formula & space group & case & measured & method & remark & result \\
\hline
orthorhombic BaCaBeSb2 & No. 36 & - & - & GGA-PBEsol & doubtful: the gap is so narrow that the bands may be crossed or inverted & computed minimum direct band gap 0.295 eV \\
chalcopyrite CuBSe2 & - & +3% [110] uniaxial strain & - & RS-DDH & - & computed minimum direct band gap 2.148 eV \\
monoclinic MgScCuTe3 & No. 11 & - & - & HISS+SOC & - & computed minimum direct band gap 1.280 eV \\
wurtzite BP & - & +1% (10-10) biaxial strain & BP (F-43m): smallest direct gap 4.25 eV (film, photo- and electroreflectance) & HSE06 hybrid DFT & - & computed minimum direct band gap 3.585 eV \\
hexagonal BaMgOPo & No. 186 & +1% (0001) biaxial strain & - & HSE06 hybrid DFT & - & computed minimum direct band gap 2.574 eV; E(ε) − E(0) 1.461 meV per atom; ⟨σ∥⟩ (tension positive) 0.822 GPa \\
HfSeH2 & Pmn21 & -1% uniaxial strain along [100] & - & HSE06 hybrid DFT & - & computed minimum direct band gap 0.859 eV; E(ε) − E(0) 0.911 meV per atom; tension-positive uniaxial stress -2.356 GPa \\
orthorhombic Na4CsI5 & No. 71 & - & - & B3PW91 & - & computed minimum direct band gap 4.771 eV \\
trigonal GaB2P3 & No. 156 & - & - & HSE06 hybrid DFT & - & computed minimum direct band gap 2.071 eV; hole effective mass (harmonic mean over directions) 0.283 m_0 \\
monoclinic Hg3Zn3Se4Te2 & No. 8 & - & - & B1WC & - & computed minimum direct band gap 0.675 eV \\
PtSeO4 & I-4 & - & - & M06-SX & - & computed minimum direct band gap 3.838 eV \\
CaZr2SeO8 & Cmmm & - & - & HISS & - & computed minimum direct band gap 4.639 eV; hole effective mass (harmonic mean over directions) 2.290 m_0; G_Hill 101.4 GPa; Hill Young's modulus EH 261.3 GPa; Hill-averaged Poisson ratio 0.289; polycrystalline longitudinal sound velocity 8.246 km s⁻¹ \\
triclinic Pb2Hg4Se3S3 & No. 1 & +2% (001) biaxial strain & - & r²SCAN+rVV10+SOC & - & computed minimum direct band gap 1.438 eV \\